At the EAM (force field) level, PdAu₃ in I4/mmm, #139 shows a volume per atom of 16 Å3/atom.

At the r²SCAN+rVV10 level, ScGa₂Al₃N₆ in C2/m, #12 shows a volume per atom of 9 Å3/atom.

At the PBE level, Mg2Zn3CdSSe5 in P3m1 shows a volume per atom of 25 Å3/atom.

Measurements on Mo3TlTe3 (P63/m) find a volume of 25.20 Å³/atom (diffraction). At the PBEsol level, Mo₃TlTe₃ in P6₃/m, #176 shows a volume per atom of 25 Å3/atom.

In the lab, ZrO2 (P42/nmc) shows a volume of 11.13 Å³/atom (diffraction). At the SevenNet-0 (machine-learned potential) level, ZrO2 in P42/nmc shows a volume per atom of 12 Å3/atom.

According to LDA, ScAl₂Ga₃As₆ in P31m, #157 has a volume per atom of 23 Å3/atom.

At the MACE-MPA-0 (machine-learned potential) level, CuInHfO₄ in Imma, #74 (remark: doubtful: the cells may differ in a second way, such as a distortion that only some of them made, so their differences needn't come from the stated change) shows a volume per atom of 13 Å3/atom.

At the LDA level, Ag₄SO in P4̄3m, #215 shows a volume per atom of 20 Å3/atom.

According to GFN1-xTB (tight binding), CSn₇ in P4̄3m, #215 has a volume per atom of 28 Å3/atom.

According to LDA, CSi₅ in C2/m, #12 has a volume per atom of 16 Å3/atom.

At the rigid-ion Morse (force field) level, lithium zinc germanate (Li₂ZnGeO₄) in C2/m, #12 shows a volume per atom of 9 Å3/atom.

According to r2SCAN, CsNaPdI₂Br₄ in I4̄m2, #119 has a volume per atom of 35 Å3/atom.

According to PBEsol, In2Ga3AlSb6 in Cm has a volume per atom of 31 Å3/atom.

When LiH (Fm-3m) is measured, the volume is 8.16 Å³/atom (diffraction). According to PBE, rock-salt lithium hydride has a volume per atom of 8 Å3/atom.

At the r2SCAN level, TiW3 in C2/m shows a volume per atom of 16 Å3/atom.

At the PBEsol level, B12AsP in R3m shows a volume per atom of 9 Å3/atom.

According to PBEsol, YScGaN₃ in Imm2, #44 has a volume per atom of 12 Å3/atom.

At the PET-MAD-S 1.6 (machine-learned potential) level, Zn8Se2TeS5 in Pm shows a volume per atom of 21 Å3/atom.

According to PET-OMAD-S (machine-learned potential), Al₅InP₃As₃ in P1, #1 has a volume per atom of 22 Å3/atom.

According to MEAM (force field), Co2Cu3 in Immm has a volume per atom of 12 Å3/atom.

In experiments on KTaO3 (Pm-3m), the volume is 12.69 Å³/atom (298 K, diffraction). At the r2SCAN level, KTO (KTaO₃) in R3̄, #148 shows a volume per atom of 15 Å3/atom.

According to PBEsol, YInGa₄Al₂N₈ in Cm, #8 has a volume per atom of 12 Å3/atom.

According to PBEsol, Mg2Hg2SeS3 in Fmm2 has a volume per atom of 25 Å3/atom.

At the PBE level, CoNiSi₄ in C2/m, #12 shows a volume per atom of 13 Å3/atom.

Measurements on Al (Fm-3m) find a volume of 16.60 Å³/atom (diffraction). At the PET-OMat-S (machine-learned potential) level, fcc aluminum shows a volume per atom of 16 Å3/atom.

Experiment gives AlAs (F-43m) a volume of 22.67 Å³/atom (diffraction). At the GFN1-xTB (tight binding) level, zinc-blende aluminum arsenide shows a volume per atom of 22 Å3/atom.

Experiment gives ScCuS2 (P3m1) a volume of 18.40 Å³/atom (diffraction). At the PBE level, ScCuS2 in P3m1 shows a volume per atom of 18 Å3/atom.

When AgF (Fm-3m) is measured, the volume is 14.89 Å³/atom (diffraction). At the PBEsol level, AgF in Pm-3m shows a volume per atom of 13 Å3/atom.

According to PET-OMat-S (machine-learned potential), Zr₃CN₂ in P3̄m1, #164 has a volume per atom of 12 Å3/atom.

According to Stillinger-Weber (force field), Cd₄HgS₅ in R3m, #160 has a volume per atom of 25 Å3/atom.

According to PET-MAD-S 1.6 (machine-learned potential), KRbZrF₆ in P3̄m1, #164 has a volume per atom of 16 Å3/atom.

At the PBEsol level, SnSiO₄ in P4̄2₁m, #113 shows a volume per atom of 10 Å3/atom.